Formula	Space group	Case	Method	Remark	Result	experiment
MgNi4As2	P42/mnm	(001) surface, 3.7 Å film	r2SCAN	-	workfunction 4.5 eV	-
Al2Fe	No. 70	neutral v_Al center, Fe-rich case, periodic cell with 48 atoms	LAK	doubtful: it includes the strain energy of another functional's geometry	defect formation enthalpy ΔHf 2.0 eV	-
Co2InAg3Cu4	Amm2	-	MACE-MPA-0 (machine-learned potential)	-	E_f 0.2 eV/atom	-
LaRhGa4Si2	P4/mmm	-	HSE06	-	N(E) within ~0.4 eV of EF 0.283 states/eV per atom; Hill shear modulus 39.50 GPa; aggregate Young's modulus Y (VRH) 104.8 GPa; elastic constant C11 148.8 GPa; elastic constant C12 70.55 GPa; elastic constant C13 79.55 GPa	-
TlRbCsSb	No. 44	(100) surface, t_film = 9.2 Å	PBEsol	-	theoretical band-gap energy 0.5 eV	-
Ga2In3N5	No. 44	neutral v_Ga center, 30 atoms per supercell	HSE06	-	mean outward relaxation of the nearest neighbours around the defect 0.317 Å; maximum change in position of a host atom 0.411 Å	-
In2Al5Sb7	I-4m2	Sn substituting for Al (site 3 of 3), 1 in 10	HSE06	doubtful: it includes the strain energy of another functional's geometry	energy of substitution 1.3 eV	-
Co2C	No. 58	Bi_Co center, 1 of 16 replaced	r2SCAN	-	N(E) within ~0.4 eV of EF 0.857 states/eV per atom	-
MgV2O4	I41/amd	Au substituting for V, 1 in 8	r2SCAN	-	lattice parameter a 5.929 Å; unit-cell parameter c 8.665 Å; average bond length at the dopant site (6 nearest neighbors) 2.371 Å; atomic volume change ΔΩ/Ω0 3.414 %	-
InNi2Sc2	-	(100)-oriented slab, about 7 Å thick, orientation given in the ordered crystal's axes, with copper in place of the outermost nickel	PBEsol	-	N(E) within ~0.2 eV of EF 0.765 states/eV per atom	-
SnGeS2Se2	No. 11	2D form, 3-layer stack	HISS	doubtful	E_vac − E_CBM 5.7 eV	-
Al4ZnAg3Sr2	No. 21	Li_Ag center (4-fold site), 1 of 9 replaced	PBEsol	-	N(E) within ~0.4 eV of EF 0.471 states/eV per atom	-
Sn3Ti2SSe9	No. 1	Br_Se center (site 6 of 9), 1 of 18 replaced	HSE06+D3(BJ)	-	energy of substitution -1.0 eV	-
CdScMg2	No. 139	-	LAK	-	N(E) within ~0.4 eV of EF 0.470 states/eV per atom	-
Sn2ZnCd3O8	No. 44	Sb_Sn center, 1 of 4 replaced	PBEsol	-	theoretical energy separation between the highest filled and lowest empty states 0.000 eV	-
ZnCd3Se3Te	No. 160	-	PBEsol	-	theoretical largest eigenvalue gap in the neighborhood of the Fermi level 0.511 eV; theoretical energy separation between the highest filled and lowest empty states 0.511 eV	-
Ni3CoFe2	No. 65	(010) surface, t_film = 15.7 Å	PBEsol	-	workfunction 4.8 eV	-
Hf2ZrS3Se3	P31m	neutral Cu interstitial, 27-atom cell	DD-RSH-CAM	doubtful	total spin magnetic moment of the cell 0.000 μ_B; largest atomic spin magnetic moment 0.000 μ_B	-
Fe3Ge	Fm-3m	-	r2SCAN	-	N(E) within ~0.4 eV of EF 0.781 states/eV per atom; spin polarization near the Fermi level -51.03 %; largest atomic spin magnetic moment 2.705 μ_B	Fe3Ge (Pm-3m): ordered moment 2.2 μB (for Fe, magnetization and Mossbauer spectroscopy)
CoSc5	No. 12	(100) surface, t_film = 10.1 Å	r2SCAN	-	avg. NN distance rNN 2.745 Å; geometric slab thickness excluding atomic radii 8.278 Å; minimum atomic pair distance r_min 2.579 Å	-
IrKF6	No. 166	(11-20) surface, t_film = 3.8 Å	PBEsol	-	surface energy 0.1 J/m^2	-
BiInS2	-	(100)-oriented slab, about 12 Å thick, orientation given in the ordered crystal's axes, with oxygen in place of the outermost sulfur	r2SCAN	-	N(E) within ~0.2 eV of EF 0.140 states/eV per atom	-
PtCoSe4	No. 12	2D form, 2-layer stack	SG4	-	theoretical band-gap energy 0.0 eV	-
VTa3N4	No. 187	-	SevenNet-0+D3(BJ) (machine-learned potential)	-	lowest zone-center optical phonon frequency (negative if imaginary) 68.79 1/cm	-